Calculated properties

compound, space group, case, method, remark, result, experimental value
RuPt2, "C2/m, No. 12", -, HSEsol, -, theoretical bandgap energy 0.00 eV, -
Sr2LaTaO6, R-3, -, CAM-B3LYP, -, atomic volume 15.3 Å3/atom, -
NiAuTe, "F-43m, No. 216", -, PET-OMat-S (machine-learned potential), -, ΔH_f -0.02 eV per atom, -
MoAu6Al, P4/mmm, -, HISS, not the ground state, theoretical bandgap energy 0.00 eV, -
AgHfNbO5, "C2/c, No. 15", lattice fixed to that of AgHfVO5, HSE06, -, theoretical direct band gap 3.818 eV, -
ZnSnAs2, R3m, -, PBEsol, -, atomic volume 24.9 Å3/atom, ZnSnAs2 (I-42d): volume 25.04 Å³/atom (diffraction)
K2NaIrH6, Fm-3m, -, LDA, -, "speed of sound (longitudinal, polycrystalline) 4.077 km s⁻¹; v_t (polycrystal) 2.393 km s⁻¹; θ_D^el 343.9 K", -
Ta3W2Ru, "P4/mmm, No. 123", -, SevenNet-0 (machine-learned potential), -, lowest optical phonon frequency at Γ (imaginary shown as negative) 25.27 cm-1, -